{"compound": "Hf2 Rh1 Ru1", "space_group": "P4/mmm", "system": "4/4 SL", "method": "PET-OMat-S (machine-learned potential)", "volume [Å³/atom]": 17.2}
{"compound": "Cr3 Sn2 V3", "space_group": "R32", "system": "1/1 SL", "method": "PBEsol", "density of states within about 0.4 eV of the Fermi level [states/eV per atom]": 0.724, "highest zone-centre vibration of the computed cell [cm⁻¹]": 293.5}
{"compound": "Au1 La2 Li1 O2 S1 Te1", "space_group": "Pmm2", "system": "1/1 SL", "method": "PBEsol", "remark": "doubtful", "mean electron mass [m_e]": 0.30}
{"compound": "Ca1 Pt2 Sb2", "space_group": "P4/nmm", "method": "PET-MAD-S 1.6 (machine-learned potential)", "volume [Å³/atom]": 22.7}
{"compound": "C2 Ge2 Pb1 Sn1", "space_group": "Imm2", "system": "1/1 SL", "method": "MACE-MPA-0 (machine-learned potential)", "highest zone-centre vibration of the computed cell [cm⁻¹]": 492.3}
{"compound": "Fe7 Hf1 Zr1", "space_group": "Cm", "system": "1/1 SL", "method": "r2SCAN", "net moment [μB/atom]": 1.67}
{"compound": "Ag4 Au2 Ni1 Pt1", "space_group": "Pc", "system": "2/2 SL", "method": "PBEsol", "energy of formation [eV/atom]": 0.04}
{"compound": "Ca1 O2 Rh2 Sr1", "space_group": "Pmmm", "system": "2/2 SL", "method": "optB88-vdW", "computed band gap [eV]": 0.00}
{"compound": "Hf1 S2 Se6 Ti1 Zr2", "space_group": "Pm", "system": "1/1 SL", "method": "rev-vdW-DF2", "remark": "doubtful: the gap is so narrow that the bands may be crossed or inverted", "computed band gap [eV]": 0.07}
{"compound": "FeB-type TiB", "expt.": "formation enthalpy = -0.83044 eV/atom (298 K)", "method": "SCAN+rVV10", "remark": "doubtful: it includes the strain energy of another functional's geometry", "energy of formation [eV/atom]": -0.89}
{"compound": "rutile-type CuF2", "space_group": "P42/mnm", "expt.": "CuF2 (monoclinic distorted rutile, P21/c): ordered moment = 0.75 μB (for Cu, neutron powder diffraction)", "method": "r2SCAN", "density of states within about 0.4 eV of the Fermi level [states/eV per atom]": 0.205, "spin polarisation near the Fermi level [%]": -98.81, "largest spin moment on one atom [μB]": 0.802}
{"compound": "Br1 H1 Se1 Ti1", "space_group": "R3m", "method": "LDA", "remark": "doubtful: it includes the strain energy of another functional's geometry", "energy of formation [eV/atom]": -1.14}